DFT results

| formula | symmetry | system | theory | result | measured |
|---|---|---|---|---|---|
| AgInBr2I2 | P1 | - | PBEsol | calculated band gap 1.89 eV | - |
| ZrV5Sn2 intermetallic | P-4m2 | - | r2SCAN | density ρ 7.447 g/cc; mean nearest-neighbour distance 2.472 Å; lattice parameter along the a axis 5.150 Å; c-axis length 4.905 Å; average Zr-site bond length (2 nearest neighbors) 2.452 Å | - |
| C3 Hf4 N1 | Cmmm | - | MACE-MPA-0 (machine-learned potential) | frequency of the lowest Γ-point optical mode (negative values denote imaginary frequencies) 114.7 1/cm | - |
| cubic spinel CdIn2O4 | - | +0.5% uniaxial strain along [001] | PBEsol | average volume per atom 13.9 Å³/atom | unstrained CdIn2O4 (Fd-3m): volume = 13.75 Å³/atom (diffraction) |